Computed values

1. chalcostibite copper antimony disulfide (Pnma): N12-SX calculated smallest valence-to-conduction band gap at the same k-point 1.647 eV; vs measured: smallest direct gap 1.6 eV (300 K, optical absorption)
2. Au2SiS3 (Cmc2_1): rVV10 calculated smallest valence-to-conduction band gap at the same k-point 1.530 eV
3. trigonal selenium, at 2 GPa: HSE12 calculated smallest valence-to-conduction band gap at the same k-point 1.583 eV; vs measured: Se (P3221) at ambient pressure: smallest direct gap 1.95 eV (at an unstated temperature)
4. MgCdS2 (R3m), +0.5% uniaxial strain along [0001]: B1WC calculated smallest valence-to-conduction band gap at the same k-point 2.838 eV